Simulation summary

With PBEsol, we obtain for GaAlSb₂ (R3m) a unit-cell edge length a of 4.336 Å and a unit-cell parameter c of 21.25 Å. With PBE, we obtain for C substituting for N (site 4 of 4) in GaAl2N3 (P-3m1) (1 in 24) a unit-cell edge length a of 2.924 Å, a unit-cell parameter c of 14.43 Å, a mean dopant-site bond length (CN = 6) of 2.110 Å and a per-atom volume change ΔV/V_0 of 0.474 %. Calculations on the (110) surface of MnFeNi2 (Pmmm) (8.3 Å film) with PBE yield a surface formation energy of 1.8 J m-2. Calculations on AgCuIn₄(100) (I422) (film 10.2 angstroms in thickness) with AM05 (remark: doubtful: it includes the strain energy of another functional's geometry) yield a surface formation energy of 0.7 J m-2. With MACE-MPA-0 (machine-learned potential), we obtain for Cu₆In₃Sc₂GaO₁₂ (P3̄1m) a transverse sound velocity v_t of the polycrystalline aggregate of 2.696 km/s and a θ_D^el of 379.8 K. With PBE, we obtain for KNaAg₂Se₂ (Cm) an average distance from Ag to its 9 nearest neighbors of 3.099 Å and an average distance from Na to its 9 nearest neighbors of 3.140 Å. With PET-OMat-S+D3(BJ) (machine-learned potential), we obtain for a neutral N vacancy defect in AgNO₃ (R3c) (40-atom simulation cell, with respect to the elemental phases) a formation energy E_f of 2.6 eV. Calculations on AuInSn(110) (I4mm) (film 11.6 angstroms in thickness) with PBE yield a WF of 4.2 eV. Calculations on BiAs3SeTe5 (Cm) with PBE+D3(BJ) yield a mean atomic volume of 28 A^3/atom. Calculations on In₅As₂Sb₃(112̄0) (R3m) (film 4.5 angstroms in thickness) with PBEsol yield an EA of 3.7 eV. With r2SCAN+SOC, we obtain for ThSbTe(100) (P4/nmm) (film 10.9 angstroms in thickness) (remark: doubtful: it includes the strain energy of another functional's geometry) a surface formation energy of 0.8 J m-2. With PBE, we obtain for Lu2Si4TaNbO16 (P-4m2) an effective mass of electrons of 2.01 m0. Calculations on a (001) film of CoSi (about 9 Å thick, with Ru for the outermost Co) with PBE yield a WF of 4.3 eV. Calculations on NaKCl₂(112̄0) (R3̄m) (film 6.4 angstroms in thickness) with PBE yield a VBM depth below vacuum of 5.8 eV. With r2SCAN0, we obtain for a N-on-O substitution (site 2 of 7) in La₂Ti₂O₇ (Cmc2₁) (7.14% N substitution) a computed energy of the lowest unoccupied state relative to the highest occupied state of 3.067 eV, a net spin magnetisation per cell of 1 μ_B and a largest local magnetic moment (spin contribution) of 0.627 μ_B. With PBE, we obtain for the (110) surface of Cs2NaScF6 (Fm-3m) (6.1 Å film) an EA of 1.0 eV. With PBEsol, we obtain for Rh(111) (Fm3̄m) (film 8.9 angstroms in thickness) a WF of 5.3 eV. Measurements on the (111) surface of Rh (Fm-3m) find a work function of 5.4 eV (fcc, (111) face). Calculations on Hf₄Ti₃IrSi₈ (Pm) with r²SCAN yield a heat of formation of -0.7 eV/atom. With PET-OMat-S (machine-learned potential), we obtain for a Bi-on-Sn substitution in SnSi₃Ge₄ (P3m1) (1 out of 4) a substitution energy E_sub of 0.8 eV. With r²SCAN, we obtain for the (100) surface of PtPdGe2 (Pmn21) (7.4 Å film) a WF of 4.7 eV. Calculations on a vanadium-on-Nb substitution in a sheet of NbWS₄ (1 out of 6) with PBEsol yield a DOS within ~0.4 eV of E_F of 0.439 states/eV per atom. With PBE, we obtain for a neutral C antisite on the Si site in WSiC₂ (R3m) (28-atom simulation cell, with respect to the elemental phases) (remark: doubtful: it includes the strain energy of another functional's geometry) a formation energy E_f of 2.6 eV. Calculations on a neutral Te vacancy defect in Be₄TeO₇ (F4̄3m) (48-atom simulation cell, with respect to the elemental phases) with SevenNet-0 (machine-learned potential) yield a formation energy E_f of 13.7 eV. Calculations on Sr₂CuO₃(001) (Immm) (film 12.5 angstroms in thickness) with optB86b-vdW yield a WF of 2.4 eV. Calculations on a neutral N vacancy in HfWCN (P3m1) (36-atom cell, from the pure elements) with r²SCAN yield a formation energy E_f of 3.8 eV. Calculations on wurtzite AlN(101̄0) (film 13.5 angstroms in thickness) with PBEsol yield a computed E_gap of 2.7 eV. In experiments on bulk AlN (adamantine, P63mc), the band gap is 6.2 eV (300 K). Calculations on TiTaSi₄ (Amm2) with PBEsol yield a unit-cell edge length a of 3.572 Å, a b lattice parameter of 3.527 Å, a unit-cell parameter c of 13.57 Å, a crystal density of 6.628 g/cm3, an average nearest-neighbor distance ⟨d_NN⟩ of 2.502 Å and a shortest interatomic contact of 2.411 Å. With PBEsol, we obtain for a Ta-on-Nb substitution (next to 1 C and 5 N) in Nb₃CN₂ (I4/mmm) (16.7% Ta substitution) a unit-cell edge length a of 3.114 Å, a unit-cell parameter c of 13.23 Å, a mean dopant-site bond length (CN = 6) of 2.192 Å and a per-atom volume change ΔV/V_0 of 0.116 %. With PET-OMat-S+D3(BJ) (machine-learned potential), we obtain for a neutral Cu interstitial in CsCl-type CsI (Pm-3m) (32-atom cell, Cs-rich) a formation energy E_f of 2.8 eV. With HSE06@PBE, we obtain for GaAlN₂(112̄0) (P3m1) (film 7.9 angstroms in thickness) an EA of 3.2 eV. With PBE, we obtain for Ba2SbVO6 (P4/mmm) a DOS within ~0.4 eV of E_F of 0.296 states/eV per atom, a spin polarization near the Fermi level of 78.34 % and a largest local magnetic moment (spin contribution) of 1.115 μ_B. With SevenNet-l3i5 (machine-learned potential), we obtain for Hf₂Ag(001) (I4/mmm) (film 17.7 angstroms in thickness) a surface formation energy of 2.1 J m-2.